First-principles data

| crystal | space group | case | theory | remark | result | measured |
|---|---|---|---|---|---|---|
| rhombohedral HgIn2S4 (mercury indium sulfide) | R-3m | - | HSE06+D3 | - | calculated energy gap 0.80 eV | HgIn2S4 (spinel, Fd-3m): band gap = 2.0 eV (300 K, direct, optical) |
| orthorhombic Ta3SiC | Cmcm | (1 5 0) surface plane | r2SCAN meta-GGA | - | work function Φ 4.14 eV | - |
| Zn3P4S | Pna21 | - | r2SCANh | - | volume 20.0 Å3/atom | - |
| Ir2Pt3P10 | P21/c | (010) surface | r2SCAN meta-GGA | - | E_surf 1.70 J m⁻² | - |
| PdTe2Cl6 | P-1 | - | r2SCAN+rVV10 | - | total magnetic moment per atom 0.00 μB/atom | - |
| trigonal Ga3SiAsTeSe2 | P3m1 | - | vdW-DF3-opt2 | - | total magnetic moment per atom 0.00 μB/atom | - |
| hexagonal ZnAg6Si | P-6m2 | - | r2SCAN meta-GGA | - | density ρ 9.30 g cm⁻³; energy above the convex hull of competing phases 120 meV per atom; crystal binding energy relative to isolated atoms 2.81 eV per atom; density of states at the Fermi energy 0.30 per eV per atom | - |
| rhombohedral Cu12Ag3NaO8 | R-3m | (0001) surface plane | r2SCAN+U | - | E_surf 0.46 J m⁻² | - |
| monoclinic Nb2Ta2MgLi2O8 | Pm | (0 0 1) surface plane | r2SCAN meta-GGA | - | E_surf 1.13 J m⁻² | - |
| BeSO4 | I-4 | temperature: 300 | Boltzmann equation in PET-MAD, on a structure that the potential relaxed and DFT didn't | - | average κ_L at 300 K (MLIP, BTE) 14.77 W/mK; phonon thermal conductivity in the direction of highest conductivity at 300 K from Boltzmann transport calculations with an ML potential 15.52 W/mK; lattice thermal conductivity along the least conductive direction at 300 K (BTE, machine-learned potential) 13.28 W/mK; ratio of maximum to minimum directional lattice thermal conductivity at 300 K from the Boltzmann transport equation with a machine learning interatomic potential 1.17; average isotopically pure lattice thermal conductivity at 300 K (BTE, machine-learning potential) 14.81 W/mK; average phonon linewidth as a percentage of frequency at 300 K from a BTE calculation with a machine learning potential (MLP) 1.28 % | - |
| cubic Zn2MgLu | Fm-3m | - | r2SCAN meta-GGA | - | E_form -0.33 eV per atom | - |
| monoclinic W2Bi4O11Te | P2/c | - | r2SCANh | - | volume 15.4 Å3/atom | - |
| monoclinic CsBiC2O6 | P21 | - | HSE06 hybrid DFT | - | calculated E_g^dir 5.69 eV | - |
| rhombohedral InCdSeI | R3m | - | r2SCAN+rVV10 | - | total magnetic moment per atom 0.00 μB/atom | - |
| monoclinic CdCs2GeTe4 | C2/c | temperature: 300 | Boltzmann equation in r2SCAN+rVV10 | - | average frequency-normalised phonon linewidth at 300 K (Boltzmann transport, r2SCAN) 12.81 % | - |
| vaesite (nickel disulfide) | - | - | r2SCAN meta-GGA | - | Λ_50 at 300 K (phonon BTE, r2SCAN) 41.7 nm; four-phonon (4ph) share of scattering among the phonons responsible for heat transport at 300 K from the Peierls–Boltzmann equation in r2SCAN 7.1 % | - |
| rhombohedral ScAuO2 | R-3m | temperature: 300 | Boltzmann equation in r2SCAN | - | κ_l,avg (300 K, phonon BTE, r2SCAN) 17.55 W/mK; lattice thermal conductivity along the least conductive direction at 300 K (BTE, r2SCAN) 15.41 W/mK; max-to-min anisotropy ratio of the phonon thermal conductivity at 300 K from r²SCAN BTE calculations 1.42; average frequency-normalised phonon linewidth at 300 K (Boltzmann transport, r2SCAN) 1.70 %; Wigner coherence term as a fraction of the total lattice thermal conductivity at 300 K (r2SCAN, Boltzmann transport) 1.00 % | - |
| r-boron nitride | R3m | (11-26) surface plane | r2SCAN+rVV10 | - | E_surf 3.31 J m⁻² | - |
| cubic SnAgMg | F-43m | - | r2SCAN meta-GGA | - | E_form -0.15 eV per atom | - |
| monoclinic SbSe2 | C2/m | - | r2SCAN+rVV10 | - | density ρ 5.64 g cm⁻³; energy above the convex hull of competing phases -2 meV per atom; crystal binding energy relative to isolated atoms 2.98 eV per atom | - |
| GaS | Pnnm | - | r2SCAN meta-GGA | - | E_form -0.71 eV per atom | GaS (P63/mmc): formation enthalpy = -196 kJ/mol |
| rhombohedral BaGe2Te5 | R32 | - | r2SCAN+rVV10 | - | E_form -0.52 eV per atom | - |
| orthorhombic BiAsO3 | Pnn2 | - | r2SCAN+D4 | without LO-TO splitting | ω_max(Γ) 741 1/cm | - |
| rhombohedral Sc2B2Se | R-3m | - | r2SCAN meta-GGA | - | total magnetic moment per atom 0.00 μB/atom | - |
| cubic AgPd6CaN | F-43m | - | r2SCAN meta-GGA | - | E_form -0.19 eV per atom | - |
| tetragonal Hf4Zn4Cd2Ba7O21 | I-4m2 | - | r2SCAN meta-GGA | - | volume 15.5 Å3/atom | - |
| rhombohedral CsBO2 (cesium metaborate) | R-3c | temperature: 300 | Boltzmann equation in PET-MAD, on a structure that the potential relaxed and DFT didn't | - | average phonon linewidth as a percentage of frequency at 300 K from a BTE calculation with a machine learning potential (MLP) 13.10 % | - |
| NaCaSnBrCl4 | Cm | temperature: 300, phases: crystal | r2SCAN+rVV10 | - | AIMD crystal volume at 300 K 30.44 Å3/atom | - |
| Sc2Hf5N8 | I4/mmm | pH: 7 | a Pourbaix diagram (r2SCAN, with tabulated energies of ions and oxides) | - | Gibbs free energy relative to the stable Pourbaix phases at 1.23 V and pH 7 3.62 eV per atom; fraction of atoms, not counting oxygen and hydrogen, that pass into solution or the gas phase at pH 7 and a potential of 1.23 V 53 %; Pilling–Bedworth ratio for the O-containing solids formed at pH 7 and 1.23 V 1.3 | - |
| orthorhombic Zn4Te3S | Pmc21 | - | r2SCANh | - | calculated E_g^dir 2.37 eV; calculated band gap in the presence of spin-orbit coupling 2.15 eV; density ρ 5.39 g cm⁻³; energy above the convex hull of competing phases 36 meV per atom | - |
| monoclinic SnCdK2TeSeS2 | Cc | - | r2SCANh | - | static relative permittivity 8.6 | - |
| CaNbPd6 | Fm-3m | - | DFT (PBEsol) | - | volume 15.5 Å3/atom | - |